Crystal, Space group, System, Theory, Remark, Result, measured
Ca2PdPt5Al4, Cmmm, -, HSE06, -, energy of formation -1.16 eV/atom, -
SrPb2Te3, P-3m1, -, SCAN, -, theoretical smallest direct gap 1.435 eV, -
rock-salt YSe, Fm-3m, -0.8% uniaxial strain along [001], PBEsol+SOC, -, density of states within about 0.2 eV of the Fermi level 0.511 states/eV per atom; mean Fermi velocity 8.179 10⁵ m/s, -
W3TaS6Te2, Imm2, -, rev-vdW-DF2, doubtful: it includes the strain energy of another functional's geometry, energy of formation -0.83 eV/atom, -
ScZrRuIn, P4mm, -, PET-MAD-S 1.6 (machine-learned potential), without LO-TO splitting, top optical phonon 248 cm-1, -
AgCu2, Cmcm, +1.5% shear strain between [100] and [010], r2SCAN, -, theoretical band gap 0.00 eV, -
Ca4SnGeS6, C2/m, -, SCAN+rVV10, -, theoretical band gap 1.61 eV, -
MgMnF6, Fm-3m, spins up-down-up-down, r2SCAN, -, net moment 0.00 μB/atom, -
Mg6Pd2AlGa, Pmm2, -1% uniaxial strain along [010], vdW-DF-cx, -, theoretical band gap 0.00 eV, -
Ta3ReS8, P-6m2, "+4.5% biaxial strain in the (0001) plane, other dimensions held", r2SCAN+D3(BJ), -, mean distance to the nearest neighbour 2.486 Å; shortest distance from Ta to its first shell of neighbours 2.498 Å; longest distance from Ta to its first shell of neighbours 2.508 Å, -
Y2Hg2In, P4/mbm, -, N12-SX, -, theoretical band gap 0.00 eV, -
Sr3Tl, P4/mmm, -, PBEsol, -, elastic constant C33 24.65 GPa; elastic constant C44 13.54 GPa; longitudinal speed of sound in a polycrystal 2.728 km/s, -
KSrSb, P63/mmc, -, PBEsol, -, theoretical band gap 0.46 eV, -
Ti4Co2AgIn4, P2/m, -, SevenNet-l3i5 (machine-learned potential), -, shear modulus (Hill average) 28.89 GPa; Young's modulus (Hill average) 78.38 GPa; Poisson's ratio (Hill average) 0.357; longitudinal speed of sound in a polycrystal 4.201 km/s; transverse speed of sound in a polycrystal 1.983 km/s; elastic Debye temperature 253.5 K, -
RhSbTe, Pmn21, -, LAK, -, energy of formation -0.51 eV/atom, -
thiourea (CH4N2S) phase VI, Pnma, -, PET-OMat-S+D3(BJ) (machine-learned potential), -, volume 10.3 Å³/atom, -
Ba2TaO4, I4/mmm, -, MACE-MPA-0 (machine-learned potential), -, energy of formation -2.91 eV/atom, -
CSe2, P42/mnm, at 3 GPa, mTASK, doubtful, hole mass (harmonic mean over directions) 0.626 m_e, -
C7H8As2O2, Cc, -, HSE06+D3, -, volume 10.9 Å³/atom, -
Ag2SiO3, P2_12_12_1, +1.6% uniaxial strain along [010], PBEsol, -, volume 13.2 Å³/atom, unstrained Ag2SiO3 (P212121): volume = 13.35 Å³/atom (diffraction)
NiO, R-3m, +0.75% uniaxial strain along [1-100], RS-DDH, -, net moment 0.00 μB/atom, -
Fe3Co4Ni5, P4/mmm, -, EAM (force field), -, bulk modulus 160 GPa, -
YSi2, P6/mmm, +2% uniaxial strain along [0001], TPSS, -, density of states within about 0.2 eV of the Fermi level 0.569 states/eV per atom; mean Fermi velocity 7.131 10⁵ m/s, -
Sn2ZnCdTe4, P3m1, +1% biaxial strain in the (0001) plane, HSE06, -, theoretical band gap 0.54 eV, -
Ag2HgSiSe2Te2, Pm, "-3.6% uniaxial strain along [001], other dimensions held", HSE06, -, theoretical band gap 0.64 eV, -
W4Fe, I4/m, -, r2SCAN+SOC, -, theoretical band gap 0.00 eV, -
C2N2O6S2, C2/c, at 4.5 GPa, PET-OMat-S+D3(BJ) (machine-learned potential), -, lowest optical phonon at the zone centre (negative if imaginary) 75.60 cm⁻¹, -
CdPd5AlGa, I4mm, -, AM05, doubtful: it includes the strain energy of another functional's geometry, energy of formation -0.62 eV/atom, -
Ti3Mo4, I4/mmm, "+1.6% biaxial strain in the (001) plane, other dimensions held", EAM (force field), -, "energy relative to the unstrained cell 11.05 meV/atom; mean in-plane stress, positive in tension 6.531 GPa", -
Mg2NiO4, Imma, -, r2SCAN, -, lattice constant a 5.785 Å; lattice constant b 5.797 Å; lattice constant c 8.356 Å; density 4.060 g/cm³; mean distance to the nearest neighbour 1.905 Å, -
GeBi3O7, C222_1, -, PBEsol, "doubtful: the average over energy may be far from the value at the Fermi level itself, and can even change the other way", density of states within about 0.4 eV of the Fermi level 0.284 states/eV per atom, -
Al4SSe5, C2/m, -, HSE06, doubtful: it includes the strain energy of another functional's geometry, energy of formation -0.86 eV/atom, -